DFT (PBE) gives CrNbO4 (Cmmm) an average DOS within approximately ±0.2 eV of the Fermi level of 0.158 states/eV per atom, a spin polarization around the Fermi energy of 92.77 % and a max. atomic spin moment ms of 2.326 μB.
vdW-DF-C09 predicts that W3Re (R-3m) has an average DOS within approximately ±0.2 eV of the Fermi level of 0.706 states/eV per atom and a mean Fermi velocity ⟨vF⟩ of 6.652 10⁵ m/s.
AM05 gives C15 HfNi2 (Fd-3m) an average DOS within approximately ±0.2 eV of the Fermi level of 0.633 states/eV per atom.
DFT (PBEsol) predicts that WTaTe4 (P-6m2) has an average DOS within approximately ±0.2 eV of the Fermi level of 0.527 states/eV per atom.
WC predicts that TiGeSi (C2/c) ((001) plane strained biaxially by +1.6%, remaining dimensions unchanged) has an average DOS within approximately ±0.2 eV of the Fermi level of 0.361 states/eV per atom.
DFT (PBE) gives Al2B2N3Sb (Amm2) an average DOS within approximately ±0.2 eV of the Fermi level of 0.187 states/eV per atom.
DFT (PBEsol) gives ScFeO3 (R3c) an average DOS within approximately ±0.2 eV of the Fermi level of 0.608 states/eV per atom and a max. atomic spin moment ms of 0.910 μB. When it is measured, the ordered moment is 3.71 μB (for Fe, roughly, at 5 K).
DFT (PBEsol) gives Zr4WC5 (R-3m) (+2% biaxial strain in the (0001) plane) an average DOS within approximately ±0.2 eV of the Fermi level of 0.245 states/eV per atom, an energy relative to the unstrained structure of 15.14 meV per atom and an average in-plane normal stress (+ tensile, − compressive) of 9.916 GPa.
DFT (PBEsol) gives RuVO4 (Cmmm) an average DOS within approximately ±0.2 eV of the Fermi level of 0.594 states/eV per atom.
DFT-LDA gives MoGeSi (I4mm) ((001) biaxial strain, ε = -0.75%) an average DOS within approximately ±0.2 eV of the Fermi level of 0.142 states/eV per atom.
DFT (PBE) gives HfTiSi4 (Amm2) an average DOS within approximately ±0.2 eV of the Fermi level of 0.229 states/eV per atom.
DFT (PBE) gives InPd2BiSb2 (R3m) (remark: doubtful) an average DOS within approximately ±0.2 eV of the Fermi level of 0.484 states/eV per atom.